ZrGa₂(114) slab (I4₁/amd) / DFT (r2SCAN) / surface energy γ 1.46 J m⁻²
LaCoAl (P4/nmm) / DFT (r2SCAN) / ρ 6.01 g/cc / energy relative to the most stable decomposition products 136 meV atom⁻¹ / E_coh per atom 4.32 eV per atom
TaMnAl (Cmcm) / DFT (r2SCAN) / ρ 9.73 g/cc / energy relative to the most stable decomposition products -26 meV atom⁻¹ / E_coh per atom 5.24 eV per atom / N(E_F) 0.59 per eV per atom
Ca6Cu6BiP5 (P-62m) / r2SCANh / ΔE_f -0.93 eV per atom
Nd₁₀SiO₄(AsO₄)₉ (I4̄) / DFT (r2SCAN) / ΔE_f -2.61 eV per atom
ScInO₃ (Ibca), neutral vacancy on the oxygen sublattice, oxygen chemical potential at its upper limit / DFT (r2SCAN) / energy of formation 4.83 eV
Ca8In2O11 (Cmcm) / r2SCAN (on a learned potential's structures, which DFT didn't relax again where its forces were small, with any size correction from that potential's own relaxations) / interstitial Cu migration barrier along the lowest-energy path 1.68 eV
zinc-blende GeSi (F4̄3m) / the study of doping limits (r2SCAN, against HSE06's band edges) / n-type pinning energy below the CBM -0.68 eV / p-type Fermi level limit above E_v -1.50 eV / min(n-type doping limit below CBM, p-type doping limit above VBM) -1.50 eV
LaPaC₂(101̄4) slab (R3̄m) / r2SCAN+rVV10 / E_vac − E_F 2.75 eV
ZnIn6Al2SnN10 (P21) / DFT (r2SCAN) / average volume per atom 14.0 Å^3/atom
NaHoSe₂ (R3̄m) / r2SCAN+rVV10 (remark: 4f moments left out) / net magnetization 0.00 μB per atom
Ti₂Au₂C (P3̄m1) / DFT (r2SCAN) / bulk modulus K 152 GPa
Ca₁₂Mg₆Sb₄As₂S₉ (C2/m) / r2SCAN+rVV10 / bulk modulus K 54 GPa
aluminium antimonate (AlSbO₄) (I4₁md) / r2SCAN+rVV10 / energy of the next band above the CBM at the same k-point, relative to the CBM 2.39 eV / smallest separation ΔE_min to the next band for near-edge hole states 0.62 eV / hole effective mass in the lightest direction 1.32 m_e / largest principal effective mass of holes 1.88 m_e / absolute VBM offset between spin channels 0.00 eV / splitting between the top two valence bands at the VBM 0.70 eV
K₂HfGeO₅ (Cmcm) / r2SCAN+rVV10 / ρ 5.27 g/cc / E_coh per atom 5.63 eV per atom
Ta₅Nb₄Mo₃B₄C₈(001) slab (Amm2) / DFT (r2SCAN) (remark: on the first side of (001), O next to Nb, H to C) / final-state energy for H₂O dissociation onto adjacent sites (r2SCAN) -0.35 eV
MgZnO₂(201) slab (P2/m) / DFT (r2SCAN) / ionization potential 5.33 eV
Y₃O₃(OH)Se (R3̄m) / optB86b-vdW / ΔE_f -3.05 eV per atom
Er₈AgAl₇O₂₄ (P1̄) / r2SCAN0 (remark: 4f levels left out) / theoretical VBM–CBM gap 3.51 eV
Cu3TaSe2S2 (Cmm2), (110) surface / DFT (r2SCAN) / surface energy γ 0.47 J m⁻²
Tl₁₅Sr₁₆AuBr₃₂Cl₁₆ (P2) / r2SCAN+rVV10 / net magnetization 0.00 μB per atom
lutetium digermanate (Lu₂Ge₂O₇) (Pnma) / DFT (r2SCAN) / average volume per atom 12.9 Å^3/atom [experiment: Lu2Ge2O7 (P41212): volume = 12.57 Å³/atom (diffraction)]
Pr2Ti3O9 (P-3c1), ion: Cu, by: interstitial, directions: 1 / r2SCAN (on a learned potential's structures, which DFT didn't relax again where its forces were small, with any size correction from that potential's own relaxations) / interstitial Cu migration barrier along the lowest-energy path 4.16 eV
BaSiP₂ (C2/c) / hybrid DFT (HSE06) / theoretical E_g (direct) 1.45 eV / theoretical band gap in the presence of spin-orbit coupling 1.43 eV